Fe3Al2 (Fdd2) by PBEsol → electronic density of states near the Fermi level (within about 0.2 eV) 0.785 states/eV per atom, near-E$_{F}$ spin polarization -37.18 %, maximum atom-resolved spin moment 2.049 μ_B
Cs2AgCuBr6 (I4/mmm), +2% biaxial strain in the (001) plane by vdW-DF-cx → cell volume per atom 31 A^3/atom
Sr3Sc2O6 (I4/mmm) by MACE-MPA-0 (machine-learned potential) → cell volume per atom 15 A^3/atom
SnBiTe$_{3}$ (R$\bar{3}$) by MGGAC → computed lowest direct band-gap energy E$_{dir}$ 1.000 eV
potassium hexaiodotellurate(IV) (I4/m) by WC → directional harmonic mean hole mass ⟨1/m$_{h}$*⟩⁻¹ 0.955 mₑ
RuCo$_{2}$NiSi$_{2}$ (P3m1) by LDA → net magnetization 0.1 Bohr magnetons per atom
Y3Ru2Sn (P4/mmm) by PBEsol → minimum optical phonon frequency ω$_{min}$ at the Γ point (imaginary modes negative) 67.75 cm⁻¹
C$_{24}$H$_{16}$ (P2$_{1}$), at 8 GPa by rVV10 → cell volume per atom 7 A^3/atom [observed: C24H16 (P21) at ambient pressure: volume 9.31 Å³/atom (293 K, diffraction)]
Hf$_{2}$TaRu (P4/mmm) by PBEsol → Θ$_{D}$ (elastic) 295.7 K
Ba$_{2}$WCuO$_{6}$ (I4/mmm), (001) plane strained biaxially by +2%, remaining dimensions unchanged by PBEsol → net magnetization 0.1 Bohr magnetons per atom
VZnBi (I4/mmm) by r2SCAN-L (remark: doubtful: the average over energy may be far from the value at the Fermi level itself, and can even change the other way) → electronic density of states near the Fermi level (within about 0.2 eV) 0.695 states/eV per atom
Ni2GeO4 (Fd-3m) by LDA+U → maximum atom-resolved spin moment 1.760 μ_B [observed: ordered moment 2.2 μB (spinel, for Ni, neutron diffraction)]